Compound; Symmetry; System; lab value; Functional; Remark; Result
cubic CmSe2; Fm-3m, no. 225; -; -; PBEsol+U+SOC; -; calculated E_gap 0.0 eV
C16H8Br2N2O2; P21/c; -; -; r2SCAN+rVV10; doubtful; conduction-band effective mass 6.79 m0
tetragonal CuTlS2; P-4m2, no. 115; -; CuTlS2 (I-42d): volume 21.87 Å³/atom (diffraction); DFT (PBEsol); -; mean atomic volume 22 Å3/atom
triclinic C16H4Br4N4; P-1, no. 2; +1.2% equibiaxial strain in (100); -; HSEsol; -; "calculated smallest valence-to-conduction band gap at the same k-point 2.326 eV; directionally averaged hole effective mass (harmonic mean) 1.244 m0"
MnCo5Ga2; I4/mmm; -1% biaxial strain in the (110) plane; -; DFT (PBEsol); -; net spin moment 1.1 Bohr magnetons per atom
Y3C2; R-3m; -; -; SevenNet-0 (machine-learned potential); -; "modulus of rigidity (Hill average) 25.86 GPa; Hill-averaged Young's modulus 68.65 GPa; C11 147.5 GPa; C12 49.28 GPa; C13 35.85 GPa; C33 84.59 GPa"
hexagonal Sc6ZnS2; P-62m, no. 189; P-62m chemical order, 67% hetero-pairs; -; DFT (PBEsol); -; mean atomic volume 18 Å3/atom
monoclinic Ni3AgSn2Sb; Cm, no. 8; -1.5% equibiaxial strain in (100); -; hybrid DFT (HSE06); -; calculated E_gap 0.0 eV
tetragonal InCu2Sb; P4/mmm, no. 123; -; -; PET-OMAD-S (machine-learned potential); -; lowest zone-center optical phonon frequency (negative if imaginary) -83.31 1/cm
MgCu2Zn3O6; P31m; -; -; MN15-L; -; "near-Fermi-level density of states (DOS, window half-width ≈ 0.4 eV) 0.374 states/eV per atom; spin polarization ratio near the Fermi energy -91.23 %; largest on-site spin moment 0.661 μ_B"
tetragonal Hf3Fe2Ni; I4/mmm, no. 139; I4/mmm chemical order, 56% hetero-pairs; -; PET-OMat-S (machine-learned potential); -; mean atomic volume 16 Å3/atom
tetragonal MoAl2; I4/mmm, no. 139; in the unit cell of CoAl2; -; DFT (r2SCAN); doubtful: differences from other cells or methods may come from unequal k-meshes, smearings or other settings; "C11 230.1 GPa; C12 422.4 GPa; C13 266.3 GPa; C33 421.8 GPa; C44 149.8 GPa"
orthorhombic V2CuGe; Ama2, no. 40; -; -; DFT (r2SCAN); doubtful; near-Fermi-level density of states (DOS, window half-width ≈ 0.2 eV) 0.814 states/eV per atom
Ta2CoB2; Immm; -; -; DFT (PBEsol); -; mean atomic volume 11 Å3/atom
chalcopyrite CdSnP2; I-42d; +1.8% shear strain between [110] and [001]; -; AK13; -; directionally averaged hole effective mass (harmonic mean) 0.281 m0
monoclinic CrTa4NbC6; P2/m, no. 10; -; -; PET-OMat-S (machine-learned potential); without LO-TO splitting; highest optical phonon frequency at Γ 663 1/cm
SrVAsO6; P312; on the lattice of BaVAsO6; -; DFT (r2SCAN); -; calculated E_gap 2.0 eV
tetragonal Lu5FeAg4; P4/mmm, no. 123; -; -; DFT (r2SCAN); -; "near-Fermi-level density of states (DOS, window half-width ≈ 0.2 eV) 0.791 states/eV per atom; spin polarization ratio near the Fermi energy -29.91 %; largest on-site spin moment 2.137 μ_B"
cubic RuPtAgAl; F-43m, no. 216; -; -; HSEsol; doubtful: the average over energy may be far from the value at the Fermi level itself, and can even change the other way; near-Fermi-level density of states (DOS, window half-width ≈ 0.2 eV) 0.563 states/eV per atom
Cd3Zn5S6Te2; P3m1; +0.8% biaxial strain in the (0001) plane; -; Stillinger-Weber (force field); -; mean atomic volume 24 Å3/atom
cubic Cs2PdH6; Fm-3m, no. 225; -; -; DFT-LDA; without LO-TO splitting; highest optical phonon frequency at Γ 1967 1/cm
rhombohedral Ca2NiPdO6; R3, no. 146; -; -; DFT (PBEsol); -; mean atomic volume 12 Å3/atom
Rh4Fe; R-3m; at 12 GPa; -; DFT (r2SCAN); doubtful; mean atomic volume 13 Å3/atom
orthorhombic K2PdS2; Cmc21, no. 36; -; -; DFT (r2SCAN); -; mean atomic volume 25 Å3/atom